First-principles data

Crystal; Symmetry; Case; Theory; Remark; Result; expt.
Ag2S; Cmcm; +1.5% uniaxial strain parallel to [100]; PBEsol; -; "cell length a 4.721 angstrom; lattice constant b 6.845 angstrom; cell length c 7.131 angstrom; crystallographic density D_x 7.142 g/cm³; avg. NN distance r_NN 2.424 angstrom; d_min(Ag–first shell) 2.393 angstrom"; unstrained Ag2S (beta): density 7.32 g/cm³ (298 K)
SnHf3O8; Immm; with the lattice vectors of SnGe3O8; PBE; -; calculated energy band gap 3.55 eV; -
BaCaSn2O6; P4/mmm; -; r2SCAN; -; volume 13.6 A^3/atom; -
ScYN2; P3m1; -; PBEsol; without LO-TO splitting; maximum zone-center phonon frequency (no LO-TO splitting) 547 1/cm; -
Cu2InGaSe4; I-4; (100) in-plane biaxial strain of +1.5%; PBE; -; volume 25.0 A^3/atom; -
W5Ta; Cmmm; -; EAM (force field); -; volume 16.1 A^3/atom; -
PtCu5Sn6; C2/m; (001) in-plane biaxial strain of +3%; MACE-MPA-0 (machine-learned potential); -; "E(ε) − E(0) 11.44 meV/atom; direction-averaged in-plane stress σ_ip (positive for tension) 2.956 GPa"; -
Nb4S3Se5; P3m1; -; GFN1-xTB (tight binding); without LO-TO splitting; maximum zone-center phonon frequency (no LO-TO splitting) 328 1/cm; -
Pt2GeSi; Pmc21; +1.5% biaxial strain in the (001) plane; MACE-MPA-0 (machine-learned potential); -; "E(ε) − E(0) 4.709 meV/atom; direction-averaged in-plane stress σ_ip (positive for tension) 3.078 GPa"; -
Sr2HfSnO6; P4/mmm; -; PBEsol; -; enthalpy of formation -2.85 eV per atom; -
CSi5N8; R-3m; -; GFN1-xTB (tight binding); without LO-TO splitting; maximum zone-center phonon frequency (no LO-TO splitting) 849 1/cm; -
Na2Sn2O3; R-3m; -; r2SCAN; -; calculated energy band gap 1.70 eV; -
Tl3ZnCl5; I4/mcm; -; PET-OMat-S (machine-learned potential); -; frequency of the lowest Γ-point optical mode (negative values denote imaginary frequencies) -40.01 1/cm; -
fcc Au; -; -; LDA; -; volume 16.6 A^3/atom; volume 16.88 Å³/atom (293 K, diffraction)
rock-salt TiN; Fm-3m; -; PW91; -; "N(E) within ~0.2 eV of E_F 0.429 states/eV per atom; Fermi velocity averaged over the Fermi surface 6.946 10⁵ m/s"; -
B2 LuAu; -; (001) in-plane biaxial strain of +1%; LAK; -; volume 22.4 A^3/atom; unstrained LuAu (Pm-3m): volume 21.35 Å³/atom (diffraction)
Pb2ZrTiO6; Pmm2; (001) in-plane biaxial strain of -0.75%; PBEsol; -; "cell length a 3.978 angstrom; lattice constant b 7.874 angstrom; cell length c 4.331 angstrom; crystallographic density D_x 7.952 g/cm³; avg. NN distance r_NN 2.028 angstrom; d_min(O–first shell) 1.757 angstrom"; -
Ge5Se2Te3; R-3m; -; PBEsol; -; enthalpy of formation -0.14 eV per atom; -
InPO3; R3m; -; HSE06@PBE; -; calculated E_g^dir 2.134 eV; -
YSc2InN4; I4/mmm; -; r2SCAN; doubtful; directionally averaged hole effective mass (harmonic mean) 0.539 m₀; -
Ge3Si3N8; R3; -; MACE-MPA-0 (machine-learned potential); without LO-TO splitting; maximum zone-center phonon frequency (no LO-TO splitting) 877 1/cm; -
Sr5ScMn2O10; I4/mmm; -; PBE+U; -; "cell length a 5.361 angstrom; cell length c 17.76 angstrom"; -
LaNiGa2; Cmmm; at 12 GPa; LDA; -; volume 17.0 A^3/atom; -
B2 AuZn; Pm-3m; -2.4% biaxial strain in the (001) plane; PBEsol; -; frequency of the lowest Γ-point optical mode (negative values denote imaginary frequencies) 140.2 1/cm; -
GeSi2N4; Pm; +3% uniaxial strain parallel to [010]; GFN1-xTB (tight binding); -; volume 12.0 A^3/atom; -
InTe; -; 2D slab; PBE+D4; -; calculated E_g^dir 1.637 eV; -
LiAg7; Fm-3m; -0.8% uniaxial strain along [110]; GFN1-xTB (tight binding); -; "E(ε) − E(0) 0.195 meV/atom; axial stress under uniaxial loading (tensile positive) -0.502 GPa"; -
Hf3TiO8; I-42m; +2.4% uniaxial strain along [110]; r2SCAN; -; volume 10.8 A^3/atom; -
4H-GeC; -; (0001) in-plane biaxial strain of +1%; SCAN; -; "directionally averaged hole effective mass (harmonic mean) 0.371 m₀; E(ε) − E(0) 3.314 meV/atom; direction-averaged in-plane stress σ_ip (positive for tension) 4.949 GPa"; -
low cristobalite (SiO2); -; (001) in-plane biaxial strain of +2.4%, no out-of-plane cell relaxation; r2SCAN; -; calculated energy band gap 6.01 eV; unstrained SiO2 (phase not stated): band gap 9.0 eV (indirect)
ZnGeN2; P3m1; (0001) in-plane biaxial strain of +2.25%; LDA; -; volume 11.5 A^3/atom; unstrained ZnGeN2 (Pna21): volume 11.40 Å³/atom (diffraction)
Pr2CN2O2; P-3m1; uniaxial ε_[11-20] = +1.5%, ε_⊥ = 0; PBEsol; -; calculated energy band gap 0.00 eV; -